First-principles data

* tetragonal zircon BiO4V: r²SCAN (remark: without LO-TO splitting) maximum zone-center phonon frequency (no LO-TO splitting) 877 cm⁻¹ [measured: highest zone-centre phonon = 858 cm⁻¹ (Raman)]
* Cd2PPbSb3Sn (space group P1): r²SCAN (remark: without LO-TO splitting) maximum zone-center phonon frequency (no LO-TO splitting) 296 cm⁻¹